At the PBE level, the point defect Te_Se^0 in ordered CdSe0.5Te0.5 (P3m1) (36-site supercell) shows an avg. 1NN radial relaxation around the defect (+ outward, − inward) of 0.129 Å and a maximum atomic displacement in the host lattice of 0.161 Å.
According to PET-OMat-S (machine-learned potential), a (101) slab of BaCr2As2 (I4/mmm) (11.8-Å-thick slab) (remark: not the ground state) has a specific surface energy of 0.9 J/m^2.
At the PBE level, a (11-20) slab of GaAl2As3 (P3m1) (4.0-Å-thick slab) (remark: doubtful: it includes the strain energy of another functional's geometry) shows a specific surface energy of 0.6 J/m^2.
At the r²SCAN level, a (0001) slab of trisilicon tetranitride (approx. thickness 7 Å, Sb instead of the outermost N) shows an IP of 5.4 eV.
According to r2SCAN+D4, a nanosheet of ordered Sb2Se1.5Te1.5 (Pm) (2 monolayers) has a theoretical smallest direct gap of 0.491 eV.
At the PBE+D3(BJ) level, In5GaTe3Se3 (Cm) (remark: doubtful: the gap is so narrow that the bands may be inverted) shows an orientationally averaged effective hole mass (harmonic average) of 0.082 m₀.
Measurements on Pt (Fm-3m) find a volume of 15.08 Å³/atom (diffraction). At the PBEsol level, Pt (Fm-3m) shows a mean atomic volume of 15 Å³/atom.
At the MACE-MPA-0 (machine-learned potential) level, Na2O6IBr (P21) shows a bulk modulus B of 22 GPa.